MACE-MPA-0 (machine-learned potential) gives TiHfW2N4 (space group Pmm2) (remark: without LO-TO splitting) a maximum zone-center phonon frequency (no LO-TO splitting) of 534 cm⁻¹.
SOGGA predicts that Sc4PAsBiSb (space group P2/m) has an average volume per atom of 21.7 Å³/atom.
DFT (r2SCAN) predicts that tetragonal Fe1 Ni3 (space group I4/mmm) has an average volume per atom of 10.8 Å³/atom. As measured, Fe1 Ni3 (Pm-3m) has a volume of 11.14 Å³/atom (diffraction).
vdW-DF3-opt2 gives hexagonal Al2 In3 Zr3 (space group P-62m) (in the unit cell of Ti3In3Al2) a density of states within about 0.2 eV of the Fermi energy of 0.616 states/eV per atom.
hybrid DFT (HSE06) predicts that monoclinic ordered Cd0.4Zn0.6O (space group Cm) (uniaxially strained by +1.2% along [100]) has an a-axis lattice constant of 11.38 Å, a cell parameter along the b axis of 3.347 Å, a length of lattice vector c of 8.265 Å, a volumetric mass density of 6.151 g/cm^3, a mean nearest-neighbour distance of 2.020 Å and a minimum distance from Zn to its nearest neighbors of 1.966 Å.
r2SCANh predicts that trigonal Ge1 S2 Se6 Sn3 (space group P3m1) (+1.6% isotropic strain within the (0001) plane) has a calculated min. direct gap of 1.200 eV.
PET-OMAD-S (machine-learned potential) gives monoclinic B1 S3 Y1 (space group C2/m) (+0.75% isotropic strain within the (001) plane) a lowest zone-centre optic mode frequency (negative when imaginary) of 106.0 cm⁻¹.
DFT (PBEsol) predicts that rhombohedral Bi1 F6 In1 (space group R-3) has an elastic constant C33 of 35.03 GPa, an elastic constant C44 of 20.09 GPa, a Voigt-Reuss-Hill Poisson ratio ν_VRH of -0.017, a longitudinal sound velocity vl (polycrystalline) of 2.250 km s⁻¹, a polycrystalline transverse sound velocity of 1.604 km s⁻¹ and a Debye temperature from elastic constants of 195.8 K.
DFT (r2SCAN) gives cubic Ba1 Fe1 O3 (space group Pm-3m) (-1.5% isotropic strain within the (001) plane) a lowest zone-centre optic mode frequency (negative when imaginary) of -121.6 cm⁻¹.
DFT-LDA gives trigonal Ge2 Sb1 Sc1 Se5 (space group P3m1) (remark: doubtful: it includes the strain energy of another functional's geometry) a formation energy per atom of -0.59 eV/atom.
r2SCAN+SOC gives hexagonal N1 Sn1 Zr2 (space group P63/mmc) a calculated energy band gap of 0.00 eV.
MACE-MPA-0 (machine-learned potential) predicts that Hf3Ru2Au (space group P4/mmm) (on the lattice of Hf3Ru2Cu) has a lowest zone-centre optic mode frequency (negative when imaginary) of 52.86 cm⁻¹.
DFT (r2SCAN) gives monoclinic Co1 Fe2 Pt6 Zr3 (space group C2/m) a magnetic moment of 0.43 μB per atom.
DFT (PBEsol) gives tetragonal Ca1 Pb2 Sn1 Te4 (space group P4/mmm) (+2.4% isotropic strain within the (001) plane) an average volume per atom of 34.0 Å³/atom.
DFT-LDA gives H2P2ZrO6 (space group P-3m1) a formation energy per atom of -2.43 eV/atom.
PET-MAD-S 1.6 (machine-learned potential) predicts that rhombohedral Hg7 Se2 Te5 (space group R3m) has a VRH shear modulus G of 10.81 GPa, a VRH Young's modulus of 29.76 GPa, an elastic constant C11 of 59.34 GPa, an elastic constant C12 of 31.64 GPa, an elastic constant C13 of 27.44 GPa and an elastic constant C33 of 68.42 GPa.
MACE-MPA-0 (machine-learned potential) gives Ag2HgSnS4 (space group I-42m) (+0.5% uniaxial strain along [001]) (remark: without LO-TO splitting) a maximum zone-center phonon frequency (no LO-TO splitting) of 299 cm⁻¹.
rVV10 predicts that trigonal Pt1 S5 Se1 Sn2 (space group P3m1) has a formation energy per atom of -0.46 eV/atom.
CAM-B3LYP predicts that hexagonal Hg1 S1 (space group P63mc) (in the unit cell of HgSe) has a calculated energy band gap of 2.55 eV. As measured, unstrained Hg1 S1 (cinnabar (alpha), P3121) has a band gap of 2.1 eV (direct).
DFT (PBEsol) gives trigonal Bi1 Cs3 Nb2 O9 (space group P-3m1) an elastic constant C33 of 273.6 GPa, an elastic constant C44 of 102.2 GPa, a Voigt-Reuss-Hill Poisson ratio ν_VRH of 0.217, a longitudinal sound velocity vl (polycrystalline) of 6.202 km s⁻¹, a polycrystalline transverse sound velocity of 3.728 km s⁻¹ and a Debye temperature from elastic constants of 504.7 K.
DFT (PBEsol) predicts that monoclinic Cs3 Li2 P2 Rb1 (space group Pm) (uniaxially strained by +3% along [100]) has an average volume per atom of 33.2 Å³/atom.
DFT (PBEsol) predicts that orthorhombic Hg1 Te3 Zn2 (space group C2221) has a CBM effective mass of 0.04 m_e.
rVV10 predicts that monoclinic I2 Se2 Zr1 (space group C2/m) has an incompressibility of 21 GPa.
PBE0 predicts that rhombohedral Cd3 Mg1 Se1 Te3 (space group R3m) (+3.6% [11-20]/[0001] shear strain) has a calculated energy band gap of 2.29 eV.